DFT results

compound  space group  case  experiment  method  remark  volume [Å³/atom]
CO2 phase I  -  under 3 GPa  CO2 (Pa-3) at ambient pressure: volume = 14.82 Å³/atom (150 K, diffraction)  rVV10  -  11.8
Al8Ru2W  C2/m  -  -  PBEsol  -  14.3
CuLuBaS2Se  Cmcm  -  -  r²SCAN  -  23.8
LiBa4Nb3O12  Im-3m  -  LiBa4Nb3O12 (P63mc): volume = 13.91 Å³/atom (diffraction)  HSE06  -  13.8
LaV2O6  C2/m  -  -  PBEsol  -  15.0
ZrCu2Cs2Te4  C222  (001)-plane biaxial strain: -0.75%  -  PET-OMat-S (machine-learned potential)  -  34.3
LaSe2  Pma2  -  -  r²SCAN  -  26.2
dimorphite (As4S3)  Pnma  +1% biaxial strain in the (001) plane  unstrained As4S3 (Pnma): volume = 26.28 Å³/atom (diffraction)  HSE06+D3  -  29.1
C6H6N2O2Te  P-1  under 2 GPa  -  rVV10  -  10.2
Ga6PAs5  C2  +1% strain applied along the [100] axis  -  r²SCAN  -  22.4
V2Se3  R-3c  -  -  PBEsol  not the ground state; doubtful  17.6
CrBaO4  I4_1/a  -  CrBaO4 (Pnma): volume = 15.38 Å³/atom (diffraction)  PBEsol  -  15.3
ZnHg3Cd2S6  Cm  under 2 GPa  -  Stillinger-Weber (force field)  -  23.4
Ga2HfFeMn  I-4m2  -  -  HSE06  doubtful  16.6
Fe3MoB4  Pm  -  -  r²SCAN  -  8.9
Ga3Pt5  Pbam  -2% strain applied along the [001] axis  unstrained Ga3Pt5 (Cmmm): volume = 14.74 Å³/atom (diffraction)  PET-MAD-S 1.6 (machine-learned potential)  -  15.0
CdPd7  Fm-3m  -  -  HSE06  -  15.4
CdGeO3  R-3c  under 5 GPa  CdGeO3 (C2/c) at ambient pressure: volume = 13.41 Å³/atom (diffraction)  LDA  -  10.0
RuCuO3  R-3  -  -  PET-OMat-S (machine-learned potential)  -  10.6
TaTlF8  Amm2  -  -  LDA  doubtful: it relaxed to a cell whose proportions differ from the given one's by over 8%  12.4
Al3Co2  P-3m1  (11-20)-plane biaxial strain: +1%  -  r²SCAN  -  13.5
La2SrBaN2O2  R3m  R3m atomic arrangement with 10% mixed pairs  -  r²SCAN  -  19.5
TiSi3NbC5  P3m1  +1% strain applied along the [0001] axis  -  r²SCAN  -  11.7
Bi3La6PSe2  C2/m  -  -  r²SCAN+SOC  -  32.3
FeW2B2  P4/mbm  -  -  TPSS  -  10.4
Ti6Si2BC  C2/m  -  -  PBEsol  -  13.6
C12H14Cl4N4O2Pt  P-1  at 3 GPa  C12H14Cl4N4O2Pt (P-1) at ambient pressure: volume = 11.39 Å³/atom (173 K, diffraction)  r²SCAN+D3(BJ)  -  9.6
GaCaF5  C2/m  -  -  r²SCAN  -  14.4
PbCdKCs  Ama2  -  -  HSE06  -  44.8
NbSrPSe2  P4/mmm  -  -  MS-PBEl  -  25.5
Y3As2Bi  P-3m1  P-3m1 atomic arrangement with 33% mixed pairs  -  r²SCAN  -  26.8
PbSr4S5  I4/m  -  -  PBEsol  -  26.5